DFT results

Calculations on the barium strontium zirconium oxide Ba5SrZrO8 (Immm, orthorhombic) with r2SCAN+D3(BJ) yield a mean electron effective mass of 0.67 electron masses.
Calculations on zircon lutetium vanadate with DD-RSH-CAM+SOC yield a calculated band gap of 6.08 eV. Experiment gives it a band gap of 3.76 eV (optical absorption).
With PBEsol, we obtain for In2GeBr2I2 (C2/m, monoclinic) a lowest optical phonon at the zone centre (negative if imaginary) of -27.10 cm⁻¹, a mean electronic relative permittivity of 9.089 and a long-wavelength refractive index (mean over directions) of 3.015.
Calculations on PbMgSnS3 (Imm2) with AM05 (remark: without LO-TO splitting) yield a highest zone-center phonon frequency of 253 cm⁻¹.
Calculations on ReMoS3Te (P3m1, trigonal) with vdW-DF3-opt1 yield a density of states within about 0.2 eV of the Fermi level of 0.362 states/eV per atom.
Calculations on RbScTe2 (P63/mmc) (+1.6% biaxial strain in the (0001) plane) with PBEsol yield a volume of 33.5 Å³ per atom.
Calculations on the Li-Ca-Bi compound LiCaBi (P63mc, hexagonal) with r²SCAN yield a volume of 32.4 Å³ per atom.
Calculations on ordered LaW2Si0.5Ge1.5C (I4mm, tetragonal) (+1.6% axial strain in the [110] direction) with PBEsol (remark: without LO-TO splitting) yield a highest zone-center phonon frequency of 750 cm⁻¹.
With r2SCAN-L, we obtain for the V-Au compound VAu4 (I4/mmm, tetragonal) ((001) biaxial strain, ε = -3%) a density of states within about 0.2 eV of the Fermi level of 0.627 states/eV per atom and a mean in-plane stress, positive in tension of -4.158 GPa.
Calculations on ordered Mg0.5Cd0.5Se (P-4m2, tetragonal) ((100) biaxial strain, ε = +0.75%) with PBEsol yield a calculated smallest direct gap of 1.259 eV.
With LDA, we obtain for Ga2SSe2 (I41md) a mean electron effective mass of 0.20 electron masses.
Calculations on the cobalt platinum fluoride CoPtF6 (R-3, rhombohedral) with HSE06 yield a net magnetic moment of 0.38 μB per atom.